monoclinic Bi4SeTe5 in C2/m, (0 1 0) facet, d_slab = 4.3 Å by DFT (LDA) (remark: doubtful: it includes the strain energy of another functional's geometry) => surface energy 0.39 J/m2
rhombohedral CuSiAsS in R3m, (11-20) facet, d_slab = 3.8 Å by v2-sregTM => ionization energy 5.44 eV
YTaN2 in R-3m by DFT-PBEsol => volume 11.9 Å³/atom
Ca2Pt7GaSi3 in I-4m2, neutral Si vacancy (5-fold site), 26-atom cell, from the pure elements by DFT-r2SCAN => formation energy 3.10 eV
orthorhombic Sc6PtCu5 in Cmmm, (0 1 0) facet, d_slab = 20.5 Å by BLYP (remark: doubtful: it includes the strain energy of another functional's geometry) => surface energy 0.99 J/m2
cinnabar-type mercury selenide in P3_221, silicon at the selenium position, 16.7% Si doping by DFT (LDA) => calculated gap between filled and empty levels 0.000 eV
trigonal Cu2InGaO4 in P-3m1, neutral oxygen vacancy defect (next to 1 Cu and 3 Ga), periodic cell with 32 atoms by DFT-HSE06 => calculated widest gap near the Fermi level 1.713 eV, calculated gap between filled and empty levels 1.713 eV
tetragonal Cs2MoOBr5 in I4mm, (1 0 0) facet, d_slab = 7.5 Å by PET-OMat-S+D3(BJ) (machine-learned potential) => surface energy 0.15 J/m2
orthorhombic Cd3S2Se in Fdd2 by PBEsol+D3(BJ) (remark: doubtful: it includes the strain energy of another functional's geometry) => formation energy -0.61 eV/atom
triclinic Sn5SiGe6 in P1, neutral germanium antisite on the tin site (next to 1 Ge, 2 Si and 1 Sn), periodic cell with 24 atoms by DFT-HSE06 => density of states within about 0.4 eV of the Fermi level 0.053 states/eV per atom
orthorhombic CuCrSnSe4 in Imma by DFT-r2SCAN => net magnetic moment 0.43 μB/atom
Ru2Cl5I in Amm2, Mn substituting for Ru, 1 in 8 by rVV10 (remark: doubtful) => substitution energy -1.42 eV
SnPtTe4 in P2/m by MACE-MPA-0 (machine-learned potential) => volume 28.3 Å³/atom
NaInGe2O6 pyroxene by DFT-HSE06 => calculated widest gap near the Fermi level 4.392 eV, calculated gap between filled and empty levels 4.392 eV
trigonal CsMnInCl6 in P312, (11-20) facet, d_slab = 13.1 Å by DFT-PBEsol => electron affinity 4.22 eV
MgHf2Pt4Zn in R-3m by DFT-r2SCAN => lattice constant a 4.552 Å, lattice constant c 22.26 Å, density 15.30 g/cm³, mean distance to the nearest neighbour 2.770 Å, shortest distance between two atoms 2.763 Å
hexagonal Y6AlTe2 in P-62m by vdW-DF3-opt1 => density of states within about 0.4 eV of the Fermi level 1.321 states/eV per atom
monoclinic indium(III) bromide in C2/m by HSE06+D3 => volume 32.7 Å³/atom; vs observed: volume = 30.33 Å³/atom (diffraction)
tetragonal Pd9Au2Ag in P4/mmm by DFT-HSE06 => density of states within about 0.4 eV of the Fermi level 0.763 states/eV per atom
RaIn2P2 in P63/mmc, neutral P interstitial, 30-atom cell by DFT-r2SCAN => net spin moment of the cell 1 μB, largest spin moment on one atom 0.232 μB
tetragonal GdMn2Si2 in I4/mmm, (1 0 0) facet, d_slab = 5.8 Å by HSE03 => density of states within about 0.2 eV of the Fermi level 0.496 states/eV per atom, spin polarisation near the Fermi level 31.66 %, largest spin moment on one atom 7.224 μB
monoclinic Hf3PtSe8 in C2/m, neutral selenium vacancy defect (site 3 of 4), 36-site supercell, all Δμ = 0 relative to the elemental phases by HSE06+D3(BJ) (remark: doubtful: it includes the strain energy of another functional's geometry) => formation energy 3.74 eV
orthorhombic NbBr2I2 in Immm, chlorine at the bromine position, 1/12 substitution by HISS => calculated widest gap near the Fermi level 2.122 eV, calculated gap between filled and empty levels 2.122 eV
rhombohedral CdZn4S2Te3 in R3m by r²SCAN+D3(BJ)+SOC => mean electron effective mass 0.15 m_e